DFT results

## Zn2SiO4-V [Imma]
r2SCAN results
mean atomic volume: 9.9 Å3/atom
observed: volume = 9.90 Å³/atom (diffraction)

## Zr2AgAl [Pmmm, #47]
PBEsol results
mean atomic volume: 18.9 Å3/atom

## La3Pt6Cu2Au [C2/m, #12]
PBEsol results
mean atomic volume: 18.2 Å3/atom

## LuAlO3 [P21/m]
r2SCAN results
mean atomic volume: 12.7 Å3/atom

## Ti2Ga [P-62m, #189]
LDA results
mean atomic volume: 15.5 Å3/atom
observed: Ti2Ga (P63/mmc): volume = 16.15 Å³/atom (diffraction)

## Hg4SSeTe2 [I-42m, #121]
PBEsol results
mean atomic volume: 30.6 Å3/atom

## WO2 [R3m, #160]
vdW-DF2 results
mean atomic volume: 12.4 Å3/atom
observed: WO2 (P21/c): volume = 11.09 Å³/atom (diffraction)

## β-LiAl, biaxially strained by +0.75% in the (110) plane
BLYP results
mean atomic volume: 16.7 Å3/atom

## MoIrZn [P4mm, #99]
PBEsol results
mean atomic volume: 14.2 Å3/atom

## NbPt2 [Immm, #71], +2% strain applied along the [010] axis
r2SCAN results
mean atomic volume: 15.9 Å3/atom
observed: unstrained NbPt2 (Immm): volume = 15.60 Å³/atom (diffraction)

## NbAl [Cmmm, #65]
r2SCAN results
mean atomic volume: 16.7 Å3/atom

## BaSrSn [F-43m]
MS-PBEl results
mean atomic volume: 47.4 Å3/atom

## Ga5AlN6 [Cmmm, #65]
PET-OMat-S (machine-learned potential) results
mean atomic volume: 9.6 Å3/atom

## WCuAl4 [I4/mmm]
EAM (force field) results
mean atomic volume: 20.6 Å3/atom

## AlGaPBi [Cc, #9]
PBEsol+D3(BJ) results
mean atomic volume: 24.7 Å3/atom

## ordered In0.125Ga0.875P [R3m, #160]
r2SCAN results
mean atomic volume: 20.9 Å3/atom

## Ga3Al4As7 [R3m]
PBEsol results
mean atomic volume: 22.8 Å3/atom

## WSi2C3 [Imm2, #44], +1.5% strain applied along the [001] axis
PET-OMat-S (machine-learned potential) results
mean atomic volume: 11.4 Å3/atom

## Si6CSn2Ge3 [C2, #5], biaxially strained by +1.6% in the (001) plane
BEEF-vdW results
mean atomic volume: 21.8 Å3/atom

## Ag4NiAu [P4/mmm, #123]
HISS results
mean atomic volume: 16.4 Å3/atom

## Zr3Ru3Ir3AlIn2 [Imm2, #44]
PBEsol results
mean atomic volume: 16.1 Å3/atom

## SrScZn2Ga2 [P-3m1]
LDA results
mean atomic volume: 19.6 Å3/atom

## Au2Ge2BiSb [Pm], -1% uniaxial strain along [001]
HSEsol results
remark: doubtful: it relaxed to a cell whose proportions differ from the given one's by over 8%
mean atomic volume: 21.9 Å3/atom

## InAs [P63/mmc, #194]
PET-OMAD-S (machine-learned potential) results
mean atomic volume: 23.0 Å3/atom
observed: InAs (F-43m): volume = 27.79 Å³/atom (diffraction)